Calculations on CdI2-type GeI₂ (P3̄m1, no. 164) with revPBE+D3 yield a theoretical Eg^dir of 1.93 eV. When it is measured, the band gap is 2.59 eV (optical measurement).